According to PBEsol, ScMn2AlAs in I4mm (no spin) has a volume of 14.8 Å³/atom.

At the PBE+U level, VS2O6 in P21/c shows a volume of 15.1 Å³/atom.

According to GFN1-xTB (tight binding), ZB GaAs (-1.5% uniaxial strain along [111]) has a volume of 23.9 Å³/atom. Measurements on unstrained GaAs (F-43m) find a volume of 22.59 Å³/atom (diffraction).

According to GFN1-xTB (tight binding), orthorhombic NiCu₇ in No. 65 has a volume of 13.6 Å³/atom.

At the PBE+D3(BJ) level, trigonal TaPF in No. 156 (+1% uniaxial strain along [1-100]) shows a volume of 16.6 Å³/atom.

At the MACE-MPA-0 (machine-learned potential) level, orthorhombic CdHgPBr in No. 25 shows a volume of 31.0 Å³/atom.

At the AM05 level, trigonal CdZnS₂ in No. 156 (-2.4% biaxial strain in the (0001) plane) shows a volume of 21.4 Å³/atom.

According to PBEsol, ZrSiO4 in I41/amd has a volume of 10.9 Å³/atom. Measurements on it find a volume of 10.94 Å³/atom (diffraction).

According to PET-OMAD-S (machine-learned potential), rhombohedral NaSn₂As₂ in No. 166 (at 2 GPa) has a volume of 24.2 Å³/atom. As measured, NaSn2As2 (R-3m) at ambient pressure has a volume of 25.55 Å³/atom (diffraction).

According to PET-OMat-S (machine-learned potential), Au4N3Cl3 in C2 (+2% uniaxial strain along [010]) has a volume of 20.0 Å³/atom.

At the PET-MAD-S 1.6 (machine-learned potential) level, monoclinic NaSi in No. 15 shows a volume of 23.4 Å³/atom. In the lab, it shows a volume of 24.23 Å³/atom (293 K, diffraction).

According to PBEsol, monoclinic Sn₄Se₅S₃ in No. 8 (-1% biaxial strain in the (010) plane) has a volume of 24.8 Å³/atom.

According to PBEsol, In4AlGaAs2Sb4 in Cm (-0.5% biaxial strain in the (010) plane) has a volume of 30.2 Å³/atom.

According to GFN1-xTB (tight binding), 2H-SiC in P63mc (-2% biaxial strain in the (0001) plane) has a volume of 10.9 Å³/atom. Experimentally, unstrained SiC (P63mc) has a volume of 10.34 Å³/atom (diffraction).

According to rSCAN, rhombohedral ZrSiC₂ in No. 160 has a volume of 13.3 Å³/atom.

At the PBEsol level, tetragonal Hf₂Ti₂VN₅ in No. 139 (at 16 GPa) shows a volume of 9.6 Å³/atom.